{"compound": "Nb2Mn", "space_group": "P42/mnm", "system": "(201) surface", "method": "r²SCAN", "surface energy [J/m²]": 2.5}
{"compound": "monoclinic HgMoSe6Th", "space_group": "Pc, monoclinic", "method": "r2SCAN+rVV10", "calculated band gap [eV]": 0.0}
{"compound": "rhombohedral Fe3MoO6", "space_group": "R-3, rhombohedral", "method": "r2SCAN+U", "magnetic moment [μB per atom]": 0.0}
{"compound": "monoclinic O2Zr", "space_group": "P21/m, monoclinic", "system": "without spin polarization", "method": "r2SCAN+rVV10", "density [g/cm³]": 5.83, "cohesive energy [eV/atom]": 7.67, "experimental value": "O2Zr (monoclinic, P21/c): density = 5.65 g/cm³, cohesive energy = 7.562 eV per atom (0 K)"}
{"compound": "monoclinic O2SeZn3", "space_group": "Cc, monoclinic", "method": "r2SCAN+rVV10", "formation energy [eV per atom]": -1.3}
{"compound": "trigonal Ga4In2O9", "space_group": "P-3c1, trigonal", "method": "r²SCAN", "volume [Å³ per atom]": 11}
{"compound": "monoclinic MgO8V3", "space_group": "P21/c, monoclinic", "method": "r2SCAN+U", "density [g/cm³]": 3.40, "energy above competing phases [meV/atom]": 3, "experimental value": "MgO8V3 (orthorhombic): density = 3.39 g/cm³ (observed)"}
{"compound": "Zn2PN3", "space_group": "P63mc", "method": "r²SCAN", "bulk modulus [GPa]": 181}
{"compound": "trigonal GeMoNaP3", "space_group": "P3m1, trigonal", "method": "HSE", "calculated least direct gap [eV]": 0.99}
{"compound": "orthorhombic IIn", "space_group": "Cmcm, orthorhombic", "method": "r²SCAN", "volume [Å³ per atom]": 38, "experimental value": "volume = 37.20 Å³/atom (diffraction)"}
{"compound": "(100) triclinic Ag3F6MnNO3 surface", "space_group": "P1, triclinic", "method": "r²SCAN", "remark": "may be polar", "surface energy [J/m²]": 0.3}
{"compound": "monoclinic MnO6SSr", "space_group": "P21/m, monoclinic", "method": "r2SCAN+U", "density [g/cm³]": 3.88, "energy above competing phases [meV/atom]": 153}
{"compound": "monoclinic Bi2CaS6Zr", "space_group": "P2/c, monoclinic", "method": "r²SCAN", "density [g/cm³]": 4.48, "energy above competing phases [meV/atom]": 62, "cohesive energy [eV/atom]": 4.19}
{"compound": "K2Fe2VO5(PO4)", "space_group": "C2/m", "method": "r2SCAN+U", "volume [Å³ per atom]": 15}
{"compound": "orthorhombic FNbO3Sn", "space_group": "Pna21, orthorhombic", "method": "HSE", "calculated least direct gap [eV]": 4.08, "density [g/cm³]": 4.39, "energy above competing phases [meV/atom]": 124}
{"compound": "orthorhombic Ga2Ge3In", "space_group": "Imm2, orthorhombic", "method": "r²SCAN", "magnetic moment [μB per atom]": 0.0}
{"compound": "tetragonal Al2Ca2H2O8Si", "space_group": "I-42m, tetragonal", "method": "r²SCAN", "density [g/cm³]": 2.83, "energy above competing phases [meV/atom]": -2, "cohesive energy [eV/atom]": 5.78, "experimental value": "Al2Ca2H2O8Si (bicchulite, I-43m): density = 2.75 g/cm³"}
{"compound": "tetragonal F5MoZn", "space_group": "I-4, tetragonal", "method": "r2SCAN+U", "largest atomic moment [μB]": 1.75, "magnetisation [T]": 0.00, "lead of parallel spins over the best other order [meV per magnetic atom]": -29.9}
{"compound": "tetragonal O7RuSi2", "space_group": "I4/m, tetragonal", "method": "r2SCAN+rVV10", "magnetic moment [μB per atom]": 0.0}
{"compound": "monoclinic P2S7Sn", "space_group": "P2/c, monoclinic", "method": "r2SCAN+rVV10", "magnetic moment [μB per atom]": 0.0}
{"compound": "(10-1) monoclinic BaO8V3 surface", "space_group": "P21/m, monoclinic", "method": "r²SCAN", "ionization energy [eV]": 5.8}
{"compound": "monoclinic GeSnZr", "space_group": "P21/m, monoclinic", "method": "r²SCAN", "density [g/cm³]": 6.40, "energy above competing phases [meV/atom]": 100, "cohesive energy [eV/atom]": 4.76, "states at Fermi level [per eV per atom]": 0.33}
{"compound": "K4BN2Cl", "space_group": "Cmmm", "system": "no spin", "method": "r²SCAN", "density [g/cm³]": 2.12, "cohesive energy [eV/atom]": 3.47}
{"compound": "rhombohedral As5Cr3EuTi", "space_group": "R-3m, rhombohedral", "method": "r²SCAN", "density [g/cm³]": 6.49, "energy above competing phases [meV/atom]": 9, "cohesive energy [eV/atom]": 3.90, "states at Fermi level [per eV per atom]": 0.41}
{"compound": "zinc-blende AlP", "method": "r2SCAN+rVV10", "volume [Å³ per atom]": 20}
{"compound": "(01-13) trigonal La2O9Tc3 surface", "space_group": "P-3c1, trigonal", "method": "r²SCAN", "remark": "may be polar", "surface energy [J/m²]": 1.4}
{"compound": "Co3In3P4", "space_group": "Pmn21", "method": "r2SCAN+rVV10", "volume [Å³ per atom]": 16}
{"compound": "triclinic Fe3In2O6", "space_group": "P-1, triclinic", "system": "start: HSE06", "method": "DFT (HSE06)", "band gap of the HSE06 run from which G0W0 starts [eV]": 1.41}
{"compound": "(100) tetragonal AuCd2Rh3Y2 surface", "space_group": "P-4m2, tetragonal", "method": "r2SCAN+rVV10", "surface energy [J/m²]": 1.4}
{"compound": "orthorhombic LaN3Sc2", "space_group": "Immm, orthorhombic", "method": "r²SCAN", "volume [Å³ per atom]": 14}
{"compound": "NbVMn6", "space_group": "P4/mmm", "system": "(111) surface", "method": "r²SCAN", "surface energy [J/m²]": 1.9}
{"compound": "monoclinic Ir2O7V", "space_group": "Cc, monoclinic", "system": "compare: mixture", "method": "BEEF-vdW", "formation energy in BEEF-vdW [eV per atom]": -1.225, "spread of the formation energy over BEEF-vdW's ensemble [eV per atom]": 0.261, "spread of the energy above the mixture of its competing phases [meV per atom]": 29, "share of the ensemble in which it lies below the mixture of its competing phases [%]": 5}